First-principles data

Calculations on AlSiTe (R-3m) with OFR2 yield a reciprocal of the direction-averaged inverse hole effective mass of 0.357 mₑ. With HSE06+D3, we obtain for CSbO3 (R-3m) (lattice fixed to that of CBiO3) a mean nearest-neighbour (NN) spacing of 1.531 Å and a mean distance d_avg of the 6 nearest atoms from the Sb site of 2.531 Å. With BEEF-vdW, we obtain for RuIr3 (P-6m2) an average volume per atom of 14.5 Å3/atom. Calculations on SnB2TiS6 (R-3) (+1% biaxial strain in the (0001) plane, other dimensions held) with HSE06 (remark: without LO-TO splitting) yield a highest-frequency Γ mode without LO–TO splitting of 818 cm^-1. Calculations on LiCuGa2SeS3 (Cm) with r²SCAN yield an average volume per atom of 19.8 Å3/atom. With MACE-MPA-0 (machine-learned potential), we obtain for RbAgC2 (rubidium silver carbide) (P4/mmm) a ΔE_f of 0.27 eV/atom. With B1WC, we obtain for ordered Cd0.25Hg0.5Zn0.25Te0.25S0.75 (Amm2) (sheared by +6.75% between the [010] and [001] axes) a calculated band gap of 0.82 eV. Calculations on Sr2MnTeO6 (I4/m) with r²SCAN (remark: not the ground state) yield a highest spin magnetic moment among all atomic sites of 4.309 Bohr magnetons. Calculations on GdTeSe2O (P4/nmm) with PBEsol+U yield a net magnetic moment μ of 1.40 μB per atom. With HSE06, we obtain for AgAuIn4 (P4/mmm) (on the lattice of NiAuIn4) a calculated band gap of 0.00 eV. Calculations on As2Se3 (C2/m) (ε_[010] = -1.5%, uniaxial) with HSE06+D3(BJ) (remark: without LO-TO splitting) yield a highest-frequency Γ mode without LO–TO splitting of 267 cm^-1. Calculations on Mg2Sc2Ni intermetallic (I4/mmm) (+2% biaxial strain parallel to (001)) with r²SCAN yield a DOS near E_F (about ±0.2 eV) of 0.504 states/eV per atom, a strain-induced change in total energy of 4.836 meV atom⁻¹ and an average in-plane stress (tensile positive) of 2.051 GPa. With PBEsol, we obtain for MgMoO4 (magnesium molybdenum oxide) (I4_1/amd) a reciprocal of the direction-averaged inverse hole effective mass of 4.036 mₑ. With r²SCAN, we obtain for Pb2Zn3Se4Te (R3m) a reciprocal of the direction-averaged inverse hole effective mass of 0.868 mₑ. Calculations on Mo2Si3C5 (R3m) with HSE12 yield a DOS near E_F (about ±0.2 eV) of 0.257 states/eV per atom. Calculations on VTiSi2C4 (P3m1) with r²SCAN yield a ΔE_f of -0.19 eV/atom. Calculations on SrCd3In6O12Te (R3m) with r²SCAN yield a ΔE_f of -1.54 eV/atom. Calculations on CsKLiBi (R3m) with PBEsol yield a second-order elastic constant C44 of 3.36 GPa, an isotropic Poisson ratio (VRH) of 0.235, a v_L (polycrystal) of 1.916 km s⁻¹, a polycrystalline transverse sound velocity of 1.127 km s⁻¹ and a Debye temperature from elastic constants of 106.8 K. With PET-OMat-S+D3(BJ) (machine-learned potential), we obtain for chalcopyrite MgSiAs2 (-3% biaxial strain parallel to (110)) a κ_l,avg (300 K) of 7.120 W m⁻¹ K⁻¹, a lattice contribution to the thermal conductivity normal to the c axis at 300 K of 7.330 W m⁻¹ K⁻¹, a lattice thermal conductivity parallel to c (300 K) of 6.701 W m⁻¹ K⁻¹ and an average lattice thermal conductivity of the isotopically pure crystal at 300 K of 7.182 W m⁻¹ K⁻¹. With LDA+U+SOC, we obtain for PdNiF6 (palladium nickel fluoride) (R-3) (sheared by +2.25% between the [0001] and [11-20] axes) a net magnetic moment μ of 0.25 μB per atom. In experiments on unstrained PdNiF6 (LiSbF6 type, R-3), the saturation moment per atom is 0.177 μB (4.2 K, magnetization vs 1/H). With RPA@PBEsol, we obtain for Co2TiAl intermetallic (P4/mmm) (remark: doubtful: it includes the strain energy of another functional's geometry) a ΔE_f of -0.45 eV/atom. Measurements on Co2TiAl (Fm-3m) find a formation enthalpy of -220 kJ/mol, or -0.57 eV/atom (powder, 298 K, high-temperature direct synthesis calorimetry). Calculations on palmierite-type Sr3V2O8 with PBEsol yield a mean electronic dielectric constant ε_∞ of 3.913, a directionally averaged long-wavelength refractive index of 1.978 and a signed birefringence (n_ε − n_ω) of 0.012. Calculations on NdHI2 (P6_3/mmc) (lattice fixed to that of LaHI2) with SCAN+rVV10 yield a net magnetic moment μ of 0.75 μB per atom. Calculations on CsAuCaTe2 (cesium gold calcium telluride) (Cmme) with MACE-MPA-0 (machine-learned potential) (remark: without LO-TO splitting) yield a highest-frequency Γ mode without LO–TO splitting of 209 cm^-1. With r²SCAN+SOC, we obtain for SrCu2Ga intermetallic (C2/m) an average volume per atom of 20.7 Å3/atom. Experiment gives SrCu2Ga (R-3m) a volume of 20.96 Å³/atom (diffraction). Calculations on SrSc2TiO6 (P-3m1) with PBEsol yield an average volume per atom of 12.9 Å3/atom. Calculations on Ta2Al3Si (tantalum aluminum silicide) (Fmmm) with r²SCAN+SOC yield an average volume per atom of 20.1 Å3/atom. Calculations on ordered TiWGe0.5Si0.5 (P4mm) with PBEsol (remark: doubtful: the cell is unstable against strain in DFT) yield a second-order elastic constant C11 of 198.1 GPa, a second-order elastic constant C12 of 274.4 GPa, a second-order elastic constant C13 of 100.9 GPa, a second-order elastic constant C33 of 377.5 GPa and a second-order elastic constant C44 of 53.26 GPa. With PBEsol, we obtain for AgIn (Amm2) (remark: doubtful) a DOS near E_F (about ±0.2 eV) of 0.363 states/eV per atom. Calculations on IrAlCu2 intermetallic (P4mm) with HSE06 yield an average volume per atom of 12.8 Å3/atom. Calculations on Al6P5As (P-4m2) (ε_[001] = -1.6%, uniaxial) with SOGGA11 yield a strain-induced change in total energy of 1.133 meV atom⁻¹ and a uniaxial normal stress (compression negative) of -1.049 GPa. With HSE06, we obtain for Ba2ZnF6 (barium zinc fluoride) (P-3m1) (uniaxial [0001] strain of +1.5%, laterally clamped) a calculated band gap of 8.21 eV.